According to HISS, a (112̄0) slab of Cr₂AlC (R3m) (d_slab = 7.0 Å) has a theoretical electronic band gap of 0.0 eV. Experimentally, bulk Cr2AlC (MAX phase) has a band gap of 0 eV (metallic, no gap). At the HSE12 level, HoTiGe (P4/nmm) shows a theoretical electronic band gap of 0.0 eV. At the r2SCAN meta-GGA level, a (010) film of VNi2Ge (about 8 Å thick (on the ordered crystal's own axes), with Pd for the outermost Ni) shows a theoretical electronic band gap of 0.0 eV. According to LC-ωPBE, SnBiAs₃S₇ (Cm) (remark: doubtful: the k-mesh, or the interpolation on it, may be too coarse) has a theoretical electronic band gap of 5.7 eV. At the r2SCAN+SOC level, a (100) slab of Zr₄IrGa (I422) (d_slab = 16.5 Å) shows a theoretical electronic band gap of 0.0 eV. At the r2SCAN meta-GGA level, FeCoPdNi (P4mm) shows a theoretical electronic band gap of 0.0 eV. At the PBEsol+DMFT level, a (101̄1) slab of Co₂Ag (P3̄m1) (d_slab = 4.5 Å) shows a theoretical electronic band gap of 0.0 eV. At the HISS level, a (010) slab of RbKC₂ (Pnma) (d_slab = 14.3 Å) shows a theoretical electronic band gap of 4.1 eV. At the HISS level, the (100) surface of UAsS (P4/nmm) (3.8 Å film) shows a theoretical electronic band gap of 0.0 eV. Experimentally, bulk UAsS (P4/nmm) has a band gap of 0 eV (a metal, no gap). At the HSEsol level, Pt₇Cu₂ (P3̄1m) shows a theoretical electronic band gap of 0.0 eV. At the r2SCAN meta-GGA level, a (110) slab of CsClF (I4/mmm) (d_slab = 12.0 Å) shows a theoretical electronic band gap of 3.5 eV. At the HSE06 hybrid DFT level, the (10-11) surface of SrMg2P2O8 (P-3) (7.8 Å film) shows a theoretical electronic band gap of 5.9 eV.